compound & space group & functional & remark & E$_{form}$ [eV atom⁻¹] & experiment \\
\hline
Mg$_{2}$SnGeO$_{6}$ & R3, no. 146 & r²SCAN+rVV10 & doubtful: it includes the strain energy of another functional's geometry & -2.43 & - \\
Pt$_{3}$Au$_{2}$CuSn$_{6}$ & P-3m1, no. 164 & RPBE & doubtful: it includes the strain energy of another functional's geometry & -0.32 & - \\
NbAsP & Cm & DFT (PBEsol) & - & -0.68 & - \\
NiGe2 & Cmce & MACE-MPA-0 (machine-learned potential) & - & -0.17 & - \\
Ta2Mo2CN3 & C2/m & DFT (PBEsol) & - & -0.77 & - \\
yttrium tantalate (YTaO$_{4}$) & P2$_{1}$, no. 4 & MACE-MPA-0 (machine-learned potential) & - & -3.35 & YTaO4 (M' monoclinic, P2/c): formation enthalpy = -2067 kJ/mol (powder, 298 K, oxide melt solution calorimetry with literature oxide enthalpies) \\
GeGaSbS4 & I-4m2 & PET-OMAD-S (machine-learned potential) & - & -0.27 & - \\
HfRuNiSi$_{2}$ & I-4m2, no. 119 & DFT (PBE) & doubtful: it includes the strain energy of another functional's geometry & -0.71 & - \\
Mn2PF & R-3m & DFT (PBE) & - & -0.74 & - \\
LiAgF$_{3}$ & R3c, no. 161 & DFT (PBE) & - & -1.83 & - \\
MnFe$_{2}$CoNi$_{8}$ & Pmm2, no. 25 & DFT-LDA & doubtful: it includes the strain energy of another functional's geometry & 0.00 & - \\
SnNb$_{2}$CGe$_{2}$ & I-4m2, no. 119 & PET-OMAD-S (machine-learned potential) & - & 0.23 & - \\
Ga3InO6 & R3 & MACE-MPA-0 (machine-learned potential) & - & -1.90 & - \\
Au$_{4}$V$_{2}$O$_{7}$ & P-3m1, no. 164 & r2SCAN meta-GGA & - & -0.90 & - \\
Y$_{3}$TaO$_{7}$ & Cmmm, no. 65 & DFT (PBEsol) & doubtful: it includes the strain energy of another functional's geometry & -3.48 & - \\
Sr$_{2}$HfTiO$_{6}$ & Amm2, no. 38 & rVV10 & - & -3.44 & - \\
Ca$_{2}$TiSnO$_{6}$ & P4/mmm, no. 123 & DFT (PBE) & - & -2.55 & - \\
ordered W$_{0.5}$Mo$_{0.5}$ & R-3m, no. 166 & DFT (PBE) & - & 0.39 & - \\
ZnGeN2 & P3m1 & r2SCAN meta-GGA & - & -0.12 & - \\
Ta2O5 & Pmm2 & revTPSS & doubtful: it includes the strain energy of another functional's geometry & -2.71 & Ta2O5 (β): formation enthalpy = -489 kcal/mol (powder, 298.15 K, combustion bomb calorimetry) \\
alpha-cristobalite SiO2 & P41212 & MACE-MPA-0+D3(BJ) (machine-learned potential) & - & -2.99 & formation enthalpy = -904.55 kJ/mol (low cristobalite (α), 298 K) \\
LaYAl$_{2}$O$_{6}$ & Imm2, no. 44 & DFT (PBE) & doubtful: it includes the strain energy of another functional's geometry & -3.24 & - \\
In4PAs2Sb & Cm & PET-OMAD-S (machine-learned potential) & - & -0.15 & - \\
BVCSi & R3m & PBE+D3(BJ) & - & -0.08 & - \\
Fe$_{4}$Ni & Fmmm, no. 69 & DFT-LDA & doubtful: it includes the strain energy of another functional's geometry & 0.03 & - \\
Sr$_{2}$HfGeO$_{6}$ & Fm-3m, no. 225 & MACE-MPA-0+D3(BJ) (machine-learned potential) & - & -3.11 & - \\
Co$_{2}$PtNiSi$_{4}$ & Pm, no. 6 & PET-OMat-S (machine-learned potential) & - & -0.54 & - \\
NbWAl$_{10}$ & P312, no. 149 & DFT (PBE) & - & -0.19 & - \\
HfSi$_{5}$C$_{3}$Ge$_{3}$ & Pm, no. 6 & PET-OMat-S (machine-learned potential) & - & 0.24 & - \\
lithium thiogallate (LiGaS$_{2}$) & R3m, no. 160 & PET-OMat-S (machine-learned potential) & - & -0.92 & - \\
CuInOS & Pmm2 & MACE-MPA-0 (machine-learned potential) & - & -0.72 & - \\
HfGe3O8 & P-42m & SevenNet-l3i5 (machine-learned potential) & - & -1.91 & - \\